Computed values

| Formula | Symmetry | System | Functional | Remark | Result | experimental value |
|---|---|---|---|---|---|---|
| Cr3Si-type Nb3Rh | - | biaxial ε∥ = -0.8%, (001) plane | PET-OMAD-S (machine-learned potential) | - | strain-induced change in total energy 2.360 meV per atom; avg. in-plane stress (+ = tension) -2.895 GPa | - |
| hafnium zirconate | Cmmm | - | DFT (PBEsol) | - | structural energy difference relative to the C2/m form 8.69 meV per atom | - |
| CsRbAg2F6 | P4/mmm | P4/mmm order with 67% unlike pairs | DFT-LDA | - | volume 15.6 Å³/atom | - |
| hafnium(IV) silicate | Ima2 | pressure: 3 GPa | DFT (PBE) | - | volume 19.2 Å³/atom | HfSiO4 (I41/amd) at ambient pressure: volume 10.73 Å³/atom (diffraction) |
| In1 N4 Sc3 | P-6m2 | [11-20]–[0001] shear strain: +2.25% | HSE06+D3(BJ)-ATM | - | calculated bandgap energy 2.17 eV | - |
| K2 O6 Sb1 Ta1 | P4/mmm | - | DFT (PBE) | - | enthalpy of formation -2.09 eV per atom | - |
| Br12 Cs3 In2 Li2 Rb1 | R3m | - | PET-MAD-S 1.6 (machine-learned potential) | without LO-TO splitting | highest phonon wavenumber at q = 0 (without LO–TO splitting) 283 cm⁻¹ | - |
| La2 Ni1 S4 | I4/mmm | -3% [001] uniaxial strain | MACE-MPA-0 (machine-learned potential) | - | strain-induced change in total energy 8.227 meV per atom; σ (uniaxial, tension positive) -3.772 GPa | - |
| Ga3 In5 S2 Se6 | P3m1 | +1.6% [0001] uniaxial strain | PBE+D3(BJ) | - | calculated bandgap energy 0.63 eV | - |
| aluminum(III) oxide | R-3 | +1% [0001] uniaxial strain | GW (G0W0 from PBE) | - | calculated bandgap energy 8.55 eV | unstrained Al2O3 (α, R-3c): band gap 8.8 eV (direct) |
| Fe9 Ni1 Pd1 Pt1 | Pm | - | DFT (PBEsol) | - | D(E) averaged from about 0.4 eV below to about 0.4 eV above EF 1.010 states/eV per atom; spin polarization P close to the Fermi level -47.36 %; largest atomic spin magnetic moment 2.722 μ_B | - |
| Mn1 Ni1 Te4 Zn2 | Pmm2 | biaxial ε∥ = +2%, (001) plane | DFT (PBE) | doubtful | largest atomic spin magnetic moment 4.058 μ_B; strain-induced change in total energy 2.917 meV per atom; avg. in-plane stress (+ = tension) 0.850 GPa | - |
| Cr1 Fe1 Ge2 Ir4 | R-3m | - | PW91 | doubtful: it includes the strain energy of another functional's geometry | enthalpy of formation 0.02 eV per atom | - |
| O6 Pb1 Sc2 Sn1 | R3 | - | r2SCAN meta-GGA | - | mh* (harmonic average over directions) 2.888 m0 | - |
| aluminium | - | - | EAM (force field) | - | Voigt–Reuss–Hill shear modulus 25.65 GPa; Hill-averaged Young's modulus 69.06 GPa; c11 104.6 GPa; c12 59.97 GPa; c44 28.15 GPa; Poisson's ratio (Hill) 0.346 | shear modulus 25 GPa (approximate), Young's modulus 70 GPa (bulk), C11 106.8 GPa (single crystal, 300 K), C12 61.3 GPa (cubic, single crystal, 298 K), C44 28 GPa (fcc), Poisson's ratio 0.33 (cast) |
| Ta1 W1 | Cmme | biaxial ε∥ = -1%, (100) plane | EAM (force field) | - | strain-induced change in total energy 3.819 meV per atom; avg. in-plane stress (+ = tension) -3.628 GPa | - |
| Ge1 O4 Si1 | Imm2 | pressure: 7.5 GPa | r2SCAN meta-GGA | - | conduction-band effective mass 0.58 m0 | - |
| hexagonal lanthanum sesquioxide | - | biaxial ε∥ = -2.4%, (0001) plane | PBE+D3(BJ) | - | lowest zone-center optical phonon frequency (negative if imaginary) 101.0 cm⁻¹ | - |
| epsilon-Cu3Sn | Pmmn | - | DFT-LDA | - | volume 13.4 Å³/atom | volume 14.05 Å³/atom (diffraction) |
| NaNdZr2O6 | Fm-3m | at 20 GPa | WC | - | total magnetic moment per atom 0.30 μB per atom | - |
| Mo1 Se2 Te2 Zr1 | Pm | - | revTPSS | doubtful: it includes the strain energy of another functional's geometry | enthalpy of formation -0.65 eV per atom | - |
| Th3 Tl5 | Cmcm | biaxial ε∥ = +1%, (001) plane | DFT (PBEsol) | - | D(E) averaged from about 0.4 eV below to about 0.4 eV above EF 0.623 states/eV per atom; strain-induced change in total energy 2.199 meV per atom; avg. in-plane stress (+ = tension) 1.257 GPa | - |
| Au3 Ba2 Bi3 O8 | R32 | - | DFT (PBE) | - | D(E) averaged from about 0.4 eV below to about 0.4 eV above EF 0.332 states/eV per atom | - |
| Al5 W1 | P6322 | +1.6% strain along [0001], no Poisson relaxation | EAM (force field) | - | strain-induced change in total energy 1.477 meV per atom; σ (uniaxial, tension positive) 1.704 GPa | - |
| Co1 La1 O6 Sb2 | R3 | pressure: 7.5 GPa | DFT (PBEsol) | - | volume 12.5 Å³/atom | - |
| RbN3 | P4/mmm | - | DFT (PBEsol) | - | bulk modulus K 21 GPa | RbN3 (I4/mcm): bulk modulus 18.4 GPa (295 K, in-situ high-pressure X-ray diffraction) |
| bismuth antimonate | Cmmm | same cell size and shape as BiVO4 | mBJ | - | conduction-band effective mass 0.61 m0 | - |
| C1 Pb1 Sn1 Ti1 | P3m1 | - | DFT (PBE) | - | mass per unit volume 7.470 g/cm3; mean distance to the closest neighbouring atom 2.427 Å; unit cell dimension a 3.478 Å; c 16.37 Å; average Ti-site bond length (first coordination sphere) 2.968 Å | - |
| TiSi | Cmmm | +1% biaxial strain in the (010) plane, other dimensions held | DFT (PBEsol) | - | mean distance to the closest neighbouring atom 2.650 Å; minimum first-shell distance around Si 2.650 Å; longest center-to-vertex distance in the Si coordination polyhedron 2.811 Å | - |
| perovskite rubidium trifluoromanganate | Pm-3m | biaxial ε∥ = +2%, (001) plane | DFT (PBEsol) | - | total magnetic moment per atom 0.00 μB per atom | - |
| C4 Hf3 Zr1 | R-3m | - | DFT (PBE) | - | D(E) averaged from about 0.2 eV below to about 0.2 eV above EF 0.141 states/eV per atom | - |
| Mg3ZnO4 | Imm2 | - | DFT (PBEsol) | - | volume 11.3 Å³/atom | - |